With r2SCAN meta-GGA, we obtain for Rb2PdI6 [Fm-3m] a lattice parameter a of 11.34 Å. Experiment gives it a = 11.185 Å (experimental value quoted from Schüpp et al.).